DFT (LDA) predicts that InB₂ [P6/mmm] has a density of states within about 0.2 eV of the Fermi level of 0.257 states/eV per atom and a mean Fermi velocity of 12.92 10⁵ m/s. DFT-PBEsol gives A15 V₃Pt [Pm-3n] ((001) biaxial strain, ε = +2%) a volume of 13.8 Å³ per atom. In experiments on unstrained V3Pt (Pm-3n), the volume is 13.89 Å³/atom (diffraction).